{"compound": "Ag2MnSiSe4", "space_group": "I-42m, no. 121", "method": "HSE06", "theoretical direct band gap [eV]": 1.86}
{"compound": "ZrI2", "space_group": "Pmn21", "method": "HSE06", "theoretical direct band gap [eV]": 0.75, "theoretical band gap including spin-orbit coupling [eV]": 0.65, "theoretical lowest direct bandgap including spin-orbit interaction [eV]": 0.73, "measured": "band gap 0.1 eV (β (WTe2 type), approximate, electrical)"}
{"compound": "Rb3TbSb2Te6", "space_group": "C2/m", "method": "HSE06", "remark": "4f levels left out", "theoretical direct band gap [eV]": 1.99}
{"compound": "Zn2TiWO6", "space_group": "R3", "method": "HSE06", "theoretical direct band gap [eV]": 1.12}
{"compound": "Se3S2", "space_group": "Cc, no. 9", "method": "HSE06", "theoretical direct band gap [eV]": 2.57, "theoretical band gap including spin-orbit coupling [eV]": 2.37}
{"compound": "LiBiS2", "space_group": "R-3m, no. 166", "method": "HSE06", "theoretical direct band gap [eV]": 2.02, "theoretical band gap including spin-orbit coupling [eV]": 1.28, "theoretical lowest direct bandgap including spin-orbit interaction [eV]": 1.28}
{"compound": "PtGaS", "space_group": "P21, no. 4", "method": "HSE06", "theoretical direct band gap [eV]": 0.69, "theoretical band gap including spin-orbit coupling [eV]": 0.60, "theoretical lowest direct bandgap including spin-orbit interaction [eV]": 0.64}
{"compound": "GdCrPoO6", "space_group": "P-31c, no. 163", "method": "r2SCAN", "theoretical direct band gap [eV]": 0.81, "theoretical band gap including spin-orbit coupling [eV]": 0.77}
{"compound": "Tl3CoBr5", "space_group": "I4/mcm, no. 140", "method": "HSE06", "theoretical direct band gap [eV]": 3.18, "theoretical band gap including spin-orbit coupling [eV]": 3.02}
{"compound": "KAgS2", "space_group": "C2/c, no. 15", "method": "HSE06", "theoretical direct band gap [eV]": 2.47, "theoretical band gap including spin-orbit coupling [eV]": 2.21}
{"compound": "AlMoO(PO4)2", "space_group": "P4/ncc", "method": "HSE06", "theoretical direct band gap [eV]": 3.49}
{"compound": "BiCuIO6", "space_group": "C2/c, no. 15", "method": "r2SCAN", "theoretical direct band gap [eV]": 1.08, "theoretical band gap including spin-orbit coupling [eV]": 0.93}
{"compound": "GaSF", "space_group": "P3m1, no. 156", "method": "HSE06", "theoretical direct band gap [eV]": 4.56, "theoretical band gap including spin-orbit coupling [eV]": 4.55}
{"compound": "BiO2", "space_group": "Pmc21, no. 26", "method": "HSE06", "theoretical direct band gap [eV]": 2.06, "theoretical band gap including spin-orbit coupling [eV]": 1.66, "theoretical lowest direct bandgap including spin-orbit interaction [eV]": 1.95, "measured": "BiO2 (C2/c): optical gap 2.0 eV (at an unstated temperature)"}
{"compound": "open-framework Si (Si24)", "method": "GW (G0W0 from r2SCAN)", "theoretical direct band gap [eV]": 1.20, "QP renormalization factor Z_VBM": 0.76, "spectral weight of the quasiparticle peak at the CBM": 0.78, "measured": "smallest direct gap 1.39 eV (powder, optical absorption edge)"}
{"compound": "Na3PaSn2S6", "space_group": "C2/m, no. 12", "method": "HSE06", "theoretical direct band gap [eV]": 2.08, "theoretical band gap including spin-orbit coupling [eV]": 1.89, "theoretical lowest direct bandgap including spin-orbit interaction [eV]": 1.96}
{"compound": "Ca6Sn2NH", "space_group": "Fm-3m, no. 225", "method": "HSE06", "theoretical direct band gap [eV]": 0.99, "theoretical band gap including spin-orbit coupling [eV]": 0.90, "theoretical lowest direct bandgap including spin-orbit interaction [eV]": 0.90}
{"compound": "EuH2SiO4", "space_group": "I-42d", "method": "HSE06", "theoretical direct band gap [eV]": 3.01}
{"compound": "SrEuCu2Se2F2", "space_group": "P4mm, no. 99", "method": "HSE06", "theoretical direct band gap [eV]": 2.17}
{"compound": "Sr3Cr2MoO9", "space_group": "P-3m1", "method": "HSE06", "theoretical direct band gap [eV]": 2.45}
{"compound": "In2CrWO8", "space_group": "Cmmm, no. 65", "method": "HSE06", "theoretical direct band gap [eV]": 2.41, "theoretical band gap including spin-orbit coupling [eV]": 2.38}
{"compound": "TlHgCl3", "space_group": "Pnma", "method": "HSE06", "theoretical direct band gap [eV]": 3.45, "theoretical band gap including spin-orbit coupling [eV]": 3.42, "theoretical lowest direct bandgap including spin-orbit interaction [eV]": 3.42, "measured": "band gap 2.74 eV (single crystal, 292 K, optical absorption edge)"}
{"compound": "K2SnCl2F4", "space_group": "I4/mmm", "method": "HSE06", "theoretical direct band gap [eV]": 6.22, "theoretical band gap including spin-orbit coupling [eV]": 6.08, "theoretical lowest direct bandgap including spin-orbit interaction [eV]": 6.19}
{"compound": "Li2Sn(OH)6", "space_group": "P21/c, no. 14", "method": "GW (G0W0 from r2SCAN)", "theoretical direct band gap [eV]": 7.42, "QP renormalization factor Z_VBM": 0.79, "spectral weight of the quasiparticle peak at the CBM": 0.86, "theoretical band gap including spin-orbit coupling [eV]": 7.43, "theoretical lowest direct bandgap including spin-orbit interaction [eV]": 7.43}
{"compound": "K2CuH2F8", "space_group": "P21/c, no. 14", "method": "HSE06", "theoretical direct band gap [eV]": 2.59}
{"compound": "tetragonal LaOF", "space_group": "P4/nmm", "method": "r2SCAN", "theoretical direct band gap [eV]": 5.13}
{"compound": "Sr2FeTaO6", "space_group": "Fm-3m, no. 225", "method": "HSE06", "theoretical direct band gap [eV]": 3.70, "theoretical band gap including spin-orbit coupling [eV]": 3.59, "measured": "Sr2FeTaO6 (alloy, Pnma): band gap 2.08 eV (nanostructure, diffuse reflectance)"}
{"compound": "NaReO2F4", "space_group": "P-421m, no. 113", "method": "HSE06", "theoretical direct band gap [eV]": 5.05, "theoretical band gap including spin-orbit coupling [eV]": 4.93, "theoretical lowest direct bandgap including spin-orbit interaction [eV]": 4.93}
{"compound": "C10H14ClNO3", "space_group": "P21", "method": "HSE06", "theoretical direct band gap [eV]": 4.72, "theoretical band gap including spin-orbit coupling [eV]": 4.72}
{"compound": "NaHf2N3", "space_group": "Cmcm", "method": "HSE06", "theoretical direct band gap [eV]": 1.62, "theoretical band gap including spin-orbit coupling [eV]": 1.60, "theoretical lowest direct bandgap including spin-orbit interaction [eV]": 1.60}
{"compound": "NH6AsO4", "space_group": "I-42d, no. 122", "method": "HSE06", "theoretical direct band gap [eV]": 6.45, "theoretical band gap including spin-orbit coupling [eV]": 6.32}
{"compound": "Ce2MnO2S2", "space_group": "C2/m, no. 12", "method": "HSE06", "theoretical direct band gap [eV]": 2.98}